DFT results

GaAlAsSb (space group P3m1), -1% biaxial strain in the (0001) plane by HSE06 -> calculated band gap 1.19 eV
NaLiNb2O6 (space group R3), +1.6% biaxial strain in the (11-20) plane, other dimensions held by revPBE -> calculated band gap 3.12 eV
CoC2N2S2, sheet by HSE03 -> calculated band gap 1.61 eV
HfZr₂VN₂ (space group Amm2, No. 38) by PBE -> calculated band gap 0.00 eV
1T-zirconium diselenide (space group P3̄m1, No. 164) by LDA -> calculated band gap 0.22 eV [experiment: band gap = 1.2 eV (1T)]
AgBC (space group P63/mmc) by LDA -> calculated band gap 0.00 eV
LuNbSe₄ (space group P6̄m2, No. 187), under biaxial strain of -0.5% in the (0001) plane by r2SCAN+D3(BJ) -> calculated band gap 0.00 eV
ordered Ti₀.₅Hf₀.₅O₂ (space group Pnc2, No. 30) by PW91 -> calculated band gap 3.22 eV [experiment: Ti0.5Hf0.5O2 (orthorhombic, Pbcn): optical gap = 3.42 eV (film, as deposited, indirect allowed transition, XPS Hf:Ti 0.48:0.52, optical absorption)]
orthorhombic germanium telluride, under biaxial strain of +1% in the (001) plane by r2SCAN+rVV10 -> calculated band gap 0.47 eV [experiment: unstrained GeTe (amorphous): optical gap = 0.7 eV (298 K, Tauc gap)]
In₂GaP₃ (space group P3m1, No. 156), in the In₂GaAs₃ lattice by PBE -> calculated band gap 0.00 eV
KBaI₃ (space group P4/mbm, No. 127) by HSE06@PBE -> calculated band gap 4.16 eV
WMoSSe₃ (space group P3m1, No. 156), under biaxial strain of +1.5% in the (0001) plane by HSE06@PBE -> calculated band gap 0.91 eV
ordered CdSe₀.₅Te₀.₅ (space group P3m1, No. 156) by HSE06@PBE -> calculated band gap 0.85 eV
HfPtSe₄ (space group P3̄m1, No. 164) by r2SCAN -> calculated band gap 0.00 eV
AlBNAs (space group R3m, No. 160) by HSE06@PBE -> calculated band gap 0.96 eV
Li₂TaNbO₆ (space group R3, No. 146), under biaxial strain of +2.4% in the (0001) plane by HSE06 -> calculated band gap 4.94 eV
ZnBeSeTe (space group P3m1) by HSE06 -> calculated band gap 2.27 eV
CTi₃O₈ (space group R3m, No. 160) by PBEsol -> calculated band gap 2.76 eV
molybdenum ditelluride, freestanding sheet, +3% in-plane biaxial strain by PBE -> calculated band gap 0.86 eV
dicobalt carbide (space group Pnnm, No. 58), +1.5% [001]/[010] shear strain by r2SCAN -> calculated band gap 0.00 eV
W3MoSe8 (space group P-6m2) by PBE0@PBE -> calculated band gap 2.01 eV
SnGe7Si4 (space group Cm), -1.5% biaxial strain in the (010) plane by GFN1-xTB (tight binding) -> calculated band gap 0.00 eV
BaSrHfSnO₆ (space group P4/n, No. 85) by LAK -> calculated band gap 5.21 eV
LaCuNCl (space group R3m, No. 160), P = 1.5 GPa by PBE -> calculated band gap 2.03 eV